Calculated properties

Calculations on Ni4Si3Ge in Pm (-0.75% biaxial strain in the (001) plane) with DFT-PBE yield a distance from silicon to the furthest atom in its first coordination sphere of 2.729 angstrom and a strain perpendicular to the (001) plane of 0.871 %.
Calculations on rhombohedral KNbO3 in R3m with DFT-PBE yield a formation enthalpy of -2.56 eV per atom. In the lab, KNbO3 (orthorhombic perovskite, Amm2) shows a formation enthalpy of -1336 kJ/mol (powder, 298 K, oxide melt solution calorimetry with thermochemical cycle).